Calculated properties

* Ti<sub>2</sub>SiC in P4/mmm, uniaxially strained by +1% along [100]: MS1 density of states within about 0.2 eV of the Fermi energy 0.152 states/eV per atom, ⟨v<sub>F</sub>⟩ 4.124 10⁵ m/s, total energy per atom referenced to zero strain 0.983 meV per atom, σ (uniaxial, tension positive) 2.402 GPa
* BeCdSe<sub>2</sub> in I-42d: LDA cell volume per atom 21 Å³/atom
* Pd<sub>2</sub>CuSn in I4/mmm, -3% biaxial strain parallel to (010): r2SCAN+SOC cell volume per atom 15 Å³/atom
* SnSi<sub>3</sub> in P3m1: HSE06 computed energy gap 0.5 eV
* Ti<sub>3</sub>Nb<sub>2</sub>Zn in Cmmm, same cell size and shape as Ti<sub>3</sub>Mo<sub>2</sub>Zn: PBEsol (remark: doubtful) dimensionless electron–phonon coupling λ<sub>el</sub>-ph 1.271, electron mean free path (EMFP) at room temperature 1.391 nm
* CdBe<sub>2</sub>STe<sub>2</sub> in C222: PBEsol enthalpy of formation -0.2 eV per atom
* Tl<sub>2</sub>CdZnF<sub>6</sub> in P4/mmm: PBEsol incompressibility 71 GPa
* Hf<sub>2</sub>AlSi<sub>2</sub> in Immm, +1.6% biaxial strain parallel to (010): HSE06 cell volume per atom 17 Å³/atom
* Zr<sub>3</sub>Co in Cmcm, +0.75% [010]/[001] shear strain: LDA density of states within about 0.2 eV of the Fermi energy 1.229 states/eV per atom
* Rb3VO4 in P-43m: PET-OMat-S (machine-learned potential) (remark: without LO-TO splitting) ω<sub>max</sub>(Γ) 774 cm⁻¹
* Rb2SCl6 in Fm-3m: HSE06 computed direct band gap 3.091 eV
* TaIrCoAl in R3m, -1% biaxial strain parallel to (110): HSE06 maximum spin magnetic moment on a single atom 1.803 μ_B
* MoSn<sub>2</sub>Se<sub>6</sub> in C2/m: r2SCAN+rVV10 density of states within about 0.2 eV of the Fermi energy 0.285 states/eV per atom, spin polarisation near the Fermi level 63.99 %, maximum spin magnetic moment on a single atom 1.602 μ_B
* KAgO2 in C2/m: HSE06 mean K-site bond distance (CN = 6) 2.737 Å
* Ba<sub>4</sub>AsCl<sub>5</sub> in Immm: vdW-DF-C09 enthalpy of formation -2.5 eV per atom
* Cu<sub>2</sub>TiAs<sub>2</sub> in P-3m1: SG4 (remark: without LO-TO splitting) ω<sub>max</sub>(Γ) 241 cm⁻¹
* Mg<sub>2</sub>SiSn in I4/mmm: HSE06 density of states within about 0.2 eV of the Fermi energy 0.300 states/eV per atom, ⟨v<sub>F</sub>⟩ 12.56 10⁵ m/s, elastic stiffness c11 62.39 GPa, elastic stiffness c12 62.59 GPa, elastic stiffness c13 39.10 GPa, elastic stiffness c33 111.0 GPa
* ZrTiAs in I4/mmm, at a pressure of 5 GPa: r2SCAN (remark: without LO-TO splitting) ω<sub>max</sub>(Γ) 368 cm⁻¹
* TiNi2 in Fd-3m, -0.8% uniaxial strain along [001]: r2SCAN density 7.501 g/cm³, average nearest-neighbor distance ⟨d<sub>NN</sub>⟩ 2.475 Å, minimum first-shell distance around Ni 2.343 Å, largest Ni–ligand distance in the first coordination shell 2.356 Å, average transverse strain 0.257 %
* Sc<sub>3</sub>SeTe<sub>2</sub> in Immm: HSE06 density of states within about 0.2 eV of the Fermi energy 0.473 states/eV per atom, polycrystalline shear modulus in the Voigt-Reuss-Hill approximation 37.03 GPa, Young's modulus (Voigt–Reuss–Hill average) 94.65 GPa, Poisson's ratio (Voigt–Reuss–Hill average) 0.278, speed of sound (longitudinal, polycrystalline) 4.675 km s⁻¹, transverse elastic wave velocity in the polycrystal 2.592 km s⁻¹
* ZrSSe in P2<sub>1</sub>/m, +1.5% biaxial strain parallel to (100): PET-OMAD-S+D3(BJ) (machine-learned potential) (remark: without LO-TO splitting) ω<sub>max</sub>(Γ) 318 cm⁻¹
* In<sub>5</sub>N<sub>4</sub>As in I-4m2: r2SCAN density 6.607 g/cm³, average nearest-neighbor distance ⟨d<sub>NN</sub>⟩ 2.226 Å, a-axis lattice constant 3.686 Å, c 26.09 Å, average first-shell bond length around the In site 2.190 Å
* AuLi in Pmma: HSE06 computed energy gap 0.0 eV
* L12 VPd<sub>3</sub>: optB88-vdW incompressibility 185 GPa; vs observed: VPd3 (I4/mmm): bulk modulus 180.3 GPa (ultrasonic sound velocities at 10 MHz)
* BaZr2As2 in I4/mmm: r2SCAN density 5.823 g/cm³, average nearest-neighbor distance ⟨d<sub>NN</sub>⟩ 2.915 Å, a-axis lattice constant 4.380 Å, c 13.96 Å, mean Zr-site bond distance (CN = 4) 2.744 Å
* potassium niobium oxide in P4mm: optB88-vdW lowest zone-centre optic mode frequency (negative when imaginary) -129.8 cm⁻¹
* YTi<sub>2</sub>Rh<sub>3</sub> in P4/mmm, same cell size and shape as YHf<sub>2</sub>Rh<sub>3</sub>: r2SCAN density of states within about 0.2 eV of the Fermi energy 0.826 states/eV per atom
* Cs<sub>4</sub>Ag<sub>2</sub>TaNbSe<sub>8</sub> in F222: PET-MAD-S 1.6 (machine-learned potential) enthalpy of formation -1.2 eV per atom
* Al2In3P4Sb in R3m: SevenNet-l3i5 (machine-learned potential) polycrystalline shear modulus in the Voigt-Reuss-Hill approximation 28.02 GPa, Young's modulus (Voigt–Reuss–Hill average) 72.41 GPa, elastic stiffness c11 98.28 GPa, elastic stiffness c12 35.81 GPa, elastic stiffness c13 34.48 GPa, elastic stiffness c33 117.0 GPa
* L10 AuCu in P4/mmm, +2% uniaxial strain along [110], other dimensions held: HSE06 lowest zone-centre optic mode frequency (negative when imaginary) 125.4 cm⁻¹
* CuPdSn<sub>8</sub> in C222: r2SCAN cell volume per atom 24 Å³/atom
* Pd<sub>8</sub>Al in I4/mmm: PET-MAD-S 1.6 (machine-learned potential) incompressibility 171 GPa